First-principles data

## lanthanum oxide (La2O3) (space group P4_2/mcm, No. 132)
M06-SX results
calculated band gap: 2.40 eV
lab value: La2O3 (P-3m1): band gap 5.5 eV

## InGa3P4 (space group Pm)
evGW0@r2SCAN results
calculated band gap: 2.07 eV

## GeS (space group P3m1, No. 156), (0001) plane strained biaxially by -1%
DFT (LDA) results
remark: doubtful: it relaxed to a cell whose proportions differ from the given one's by over 8%
calculated band gap: 0.00 eV
lab value: unstrained GeS (phase not stated): band gap 1.65 eV (indirect, bulk)

## Cu2In (space group Cmcm), at 8 GPa
MS-B86bl results
calculated band gap: 0.00 eV

## W-V compound WV2 (space group I4_1/amd, No. 141)
AM05 results
calculated band gap: 0.00 eV

## yttrium oxide (YO2) (space group Immm, No. 71)
DFT (r2SCAN) results
calculated band gap: 3.67 eV

## Ti2Pt2NiCuZn2 (space group P-4m2)
DFT (r2SCAN) results
calculated band gap: 0.00 eV

## WTi5C6 (space group P-6m2)
hybrid DFT (HSE06) results
calculated band gap: 0.00 eV

## magnesium gold gallium selenide (Mg2AuGaSe4) (space group I-42m, No. 121), P = 4 GPa
r2SCAN+D3(BJ) results
calculated band gap: 1.65 eV

## B4PAs2Sb (space group R3m, No. 160), +1% biaxial (11-20) strain at constant perpendicular cell length
r2SCANh results
calculated band gap: 1.10 eV

## Ba-Au-Al compound Ba2AuAl2 (space group R-3m, No. 166)
optB88-vdW results
calculated band gap: 0.00 eV

## Cd-Nb-Ni compound CdNbNi2 (space group P4/mmm, No. 123)
BEEF-vdW results
calculated band gap: 0.00 eV

## Rb2NaLiSe2 (space group P-4m2)
M11 results
calculated band gap: 7.34 eV

## actinium gallium fluoride (AcGaF6) (space group R-3m, No. 166), P = 16 GPa
hybrid DFT (HSE06) results
calculated band gap: 9.38 eV

## Pb2MgSnSe4 (space group P2/m)
DFT (r2SCAN) results
remark: doubtful: the gap is so narrow that the bands may be crossed or inverted
calculated band gap: 0.05 eV

## MgLa2SiO6 (space group I4/m, No. 87), (001) plane strained biaxially by +2.4%
DD-r2SCANH+SOC results
calculated band gap: 6.03 eV

## AlB4N4P (space group R3m, No. 160)
HSE12s results
calculated band gap: 0.54 eV

## HfSnO4 (space group I41/a)
evGW0@PBEsol results
calculated band gap: 4.89 eV

## alpha-Ti (space group P6_3/mmc, No. 194)
LDA+SOC results
calculated band gap: 0.00 eV
lab value: band gap 0 eV (a metal, no gap)

## wurtzite InP, uniaxial strain ∥ [11-20]: -1.6%
hybrid DFT (HSE06) results
calculated band gap: 1.39 eV
lab value: InP (P63mc): band gap 1.42 eV (nanostructure, 300 K, photoluminescence)

## Sn2Sb2Te5 (space group Cm, No. 8)
hybrid DFT (HSE06) results
calculated band gap: 0.00 eV

## Ti-Nb-Al compound TiNb2Al9 (space group Fmmm, No. 69), P = 7.5 GPa
r2SCAN+SOC results
calculated band gap: 0.00 eV

## potassium indium bismuth chloride (K2InBiCl6) (space group R3, No. 146), shear strain of +1.12% between the [11-20] and [0001] directions
hybrid DFT (HSE06) results
calculated band gap: 3.09 eV

## HgTe (space group C222)
mBEEF results
calculated band gap: 0.00 eV
lab value: HgTe (F-43m): band gap 0.0 eV (300 K)